hexagonal MoSeTe in P-6m2
functional: DFT (LDA)
mh* (harmonic average over directions): 0.733 m_e
isotropic shear modulus μ (Hill approximation): 39.02 GPa
VRH Young's modulus: 93.30 GPa
C11: 167.7 GPa
C12: 38.82 GPa

tetragonal BaPbZr2O6 in P4/mmm, -4.5% uniaxial strain along [110]
functional: DFT-PBEsol
remark: doubtful
mh* (harmonic average over directions): 1.429 m_e

2H-indium arsenide
functional: PET-OMAD-S+D3(BJ) (machine-learned potential)
lowest zone-centre optic mode frequency (negative when imaginary): 36.35 cm⁻¹

Cr4TiCN4 in P3m1
functional: DFT-PBE
remark: doubtful
electronic density of states near the Fermi level (within about 0.2 eV): 0.624 states/eV per atom

monoclinic Ge2Bi2Te5 in Cm
functional: DFT-PBE
calculated E_gap: 0.2 eV

monoclinic CsMnAs2Te7 in C2
functional: BLYP
net spin moment: 0.2 Bohr magnetons per atom

rock-salt magnesium sulfide in Fm-3m, +0.75% biaxial strain in the (111) plane
functional: GW (G0W0 from PBE)
calculated lowest direct band-gap energy E_dir: 5.106 eV

B2 RuTi
functional: DFT-PBE
cell volume per atom: 15 Å^3/atom
measured: volume 14.42 Å³/atom (diffraction)

rhombohedral ordered Ga0.6Al0.4Sb in R3m, +3% uniaxial strain along [11-20], other dimensions held
functional: MACE-MPA-0 (machine-learned potential)
strain energy per atom: 7.278 meV/atom
uniaxial tensile stress (negative in compression): 2.530 GPa

hexagonal Ag6MgO4 in P6_3mc
functional: DFT-PBEsol
remark: doubtful: it includes the strain energy of another functional's geometry
E_f: -0.4 eV/atom

orthorhombic Mn5FeSn2 in Amm2
functional: SevenNet-0 (machine-learned potential)
remark: without LO-TO splitting
highest Γ-point phonon frequency: 254 cm⁻¹

rhombohedral AgBiPI in R3m
functional: DFT-PBEsol
cell volume per atom: 26 Å^3/atom

Pt2SSe3 in P3m1
functional: rev-vdW-DF2
cell volume per atom: 20 Å^3/atom

BaBC7 in Amm2
functional: PET-OMAD-S (machine-learned potential)
isotropic shear modulus μ (Hill approximation): 82.72 GPa
VRH Young's modulus: 203.7 GPa
VRH Poisson's ratio: 0.231
vL (polycrystal): 8.441 km s⁻¹
transverse elastic wave velocity in the polycrystal: 4.989 km s⁻¹
elastic Debye temperature θD: 701.8 K

ZrTiSi4 in F222, -0.8% uniaxial strain along [010]
functional: PET-OMat-S (machine-learned potential)
cell volume per atom: 15 Å^3/atom

hexagonal WSSe in P-6m2
functional: PBE+D3(BJ)
cell volume per atom: 19 Å^3/atom

monoclinic ordered Zr0.25Hf0.75Si in Pm
functional: DFT (LDA)
remark: doubtful: it includes the strain energy of another functional's geometry
E_f: -0.9 eV/atom

hexagonal V2TaMoS8 in P-6m2, +1.5% biaxial strain in the (0001) plane
functional: PBE+D3(BJ)
ε⊥ (normal to the (0001) plane): -0.647 %

rhombohedral AuAlO2 in R-3m, at 6 GPa
functional: DFT-PBE
ΔV/V0: -3.899 %

rhombohedral Zr2W2C3 in R3m, +0.5% biaxial strain in the (0001) plane
functional: WC
electronic density of states near the Fermi level (within about 0.2 eV): 0.456 states/eV per atom

rhombohedral PbSnAs2 in R3m
functional: DFT-PBEsol
electronic density of states near the Fermi level (within about 0.2 eV): 0.479 states/eV per atom

tetragonal TaHfC2 in P4/mmm
functional: MACE-MPA-0 (machine-learned potential)
C44: 211.6 GPa
VRH Poisson's ratio: 0.216
vL (polycrystal): 6.862 km s⁻¹
transverse elastic wave velocity in the polycrystal: 4.132 km s⁻¹
elastic Debye temperature θD: 597.7 K

Pt2Si in I4/mmm, +3.6% biaxial strain in the (110) plane
functional: WC
cell volume per atom: 16 Å^3/atom
measured: unstrained Pt2Si (I4/mmm): volume 15.49 Å³/atom (diffraction)

tetragonal ZnSiSb2 in P4/mmm, on the lattice of ZnSiBi2
functional: DFT (LDA)
remark: doubtful
average vF: 8.749 10⁵ m/s